DFT (r2SCAN) gives Zr2VZnN in P4/mmm an atomic volume of 15.7 A^3/atom.
DFT (r2SCAN) gives lanthanum copper zinc silicide (LaCuZnSi2) in I-4m2, #119 an atomic volume of 17.7 A^3/atom.
r²SCAN+rVV10 predicts that Pb7PoBr12 in R-3 has an atomic volume of 38.6 A^3/atom.
DFT (r2SCAN) predicts that Mg2ZrTa3N6 in C2/m has an atomic volume of 10.7 A^3/atom.
DFT (r2SCAN) predicts that MnCo2Ni9 intermetallic in P4/mmm, #123 has an atomic volume of 10.8 A^3/atom.
DFT (r2SCAN) gives yttrium zinc selenide (Y4ZnSe3) in I4/mmm, #139 an atomic volume of 24.3 A^3/atom.
DFT (r2SCAN) gives Sc2Ni3Rh intermetallic in R-3m, #166 an atomic volume of 14.1 A^3/atom.
r²SCAN+U gives Fe2(OH)3Cl in C2/m an atomic volume of 11.4 A^3/atom. When Fe2(OH)3Cl (Pnma) is measured, the volume is 11.50 Å³/atom (293 K, diffraction).
DFT (r2SCAN) predicts that double perovskite Ba2CdWO6 in Fm-3m has an atomic volume of 14.6 A^3/atom.
r²SCAN+rVV10 gives NaMnUSe4 in Imma an atomic volume of 25.6 A^3/atom.
r²SCAN+rVV10 predicts that C22H28K2O14 in P-1, #2 has an atomic volume of 9.4 A^3/atom.
r²SCAN+U gives barium strontium chromium oxide (BaSr2CrO5) in I4/mcm, #140 an atomic volume of 15.5 A^3/atom.
r²SCAN+rVV10 predicts that C17H12FN3OS2 in P-1 has an atomic volume of 10.1 A^3/atom.
DFT (r2SCAN) gives lanthanum gallium germanide (LaGaGe2) in P4/mmm, #123 an atomic volume of 21.9 A^3/atom.
r²SCAN+rVV10 predicts that K2Ge3Cl8 in C2/m, #12 has an atomic volume of 28.7 A^3/atom.
DFT (r2SCAN) predicts that TaVGe in P4/nmm has an atomic volume of 15.2 A^3/atom.
DFT (r2SCAN) predicts that neodymium ruthenium germanide (Nd3Ru4Ge13) in Pm-3n, #223 has an atomic volume of 18.8 A^3/atom.
DFT (r2SCAN) predicts that ZrCu4 intermetallic in I4/m, #87 has an atomic volume of 13.6 A^3/atom.
DFT (r2SCAN) gives lanthanum magnesium platinum antimonide (La2MgPt4Sb3) in P-4m2, #115 an atomic volume of 22.3 A^3/atom.
r²SCAN+rVV10 gives Sn8Te4Se3S in R-3m an atomic volume of 28.8 A^3/atom.
DFT (r2SCAN) predicts that Sr8Ca intermetallic in I4/mmm, #139 has an atomic volume of 55.4 A^3/atom.
r²SCAN+rVV10 gives cubic K2PtBr6 in Fm-3m an atomic volume of 29.7 A^3/atom. Measurements on it find a volume of 30.80 Å³/atom (diffraction).
DFT (r2SCAN) predicts that CaMg2In in Pmmn has an atomic volume of 26.4 A^3/atom.
DFT (r2SCAN) gives dibarium magnesium disilicate in P-421m, #113 an atomic volume of 15.2 A^3/atom.